We ran GGA-PBEsol on SnTiO2Se [Pmm2] (at 5 GPa) and found that its volume is 15.4 Å³/atom.

When HfNb2N3 [P4/mmm] (at 6 GPa) is calculated with r2SCAN meta-GGA, the volume is 10.8 Å³/atom.

When Rb3Au3Sb2 [R-3m] is calculated with PET-OMAD-S (machine-learned potential), the volume is 31.9 Å³/atom. Experimentally, Rb3Au3Sb2 (R-3m) has a volume of 32.49 Å³/atom (diffraction).

We ran PBE+D3(BJ) on CdSbSnI [Pmmn] (at 1 GPa) and found that its volume is 29.1 Å³/atom.

We ran PBE+D3(BJ) on Ru2Br3I3 [Amm2] (+2.4% biaxial strain parallel to (100)) and found that its volume is 29.8 Å³/atom.

We ran PBEsol+D3 on wurtzite MgTe and found that its volume is 32.9 Å³/atom. Experiment gives it a volume of 32.42 Å³/atom (diffraction).

We ran MACE-MPA-0 (machine-learned potential) on Sr3HfTi2O9 [Cmmm] and found that its volume is 12.9 Å³/atom.

We ran rigid-ion Morse (force field) on Zn2SiO4 [Pbam] and found that its volume is 9.2 Å³/atom. In experiments on Zn2SiO4 (R-3), the volume is 12.42 Å³/atom (diffraction).

When Sn2Si3CGe4 [Imm2] (-1% biaxial strain in the (001) plane) is calculated with GGA-PBEsol, the volume is 21.0 Å³/atom.

When Ba2ZrTiO6 [P4mm] is calculated with GGA-PBE, the volume is 14.2 Å³/atom.

When rock-salt SnSb [Fm-3m] (-1% uniaxial strain parallel to [111]) is calculated with GGA-PBE, the volume is 29.5 Å³/atom. When unstrained SnSb (Fm-3m) is measured, the volume is 28.79 Å³/atom (diffraction).

When Fe3Co2Mn [P-3m1] (+0.5% biaxial strain parallel to (0001)) is calculated with PET-OMat-S (machine-learned potential), the volume is 11.3 Å³/atom.

When LiAg7 [Fm-3m] is calculated with DFT-LDA, the volume is 15.8 Å³/atom.

When CdHgAsCl [P3m1] (at 1 GPa) is calculated with PET-OMat-S (machine-learned potential), the volume is 30.6 Å³/atom.

We ran LAK on Pb2SnTiO6 [Imm2] and found that its volume is 13.4 Å³/atom.

When Ge3Si [P6_3mc] is calculated with GGA-PBE, the volume is 22.9 Å³/atom.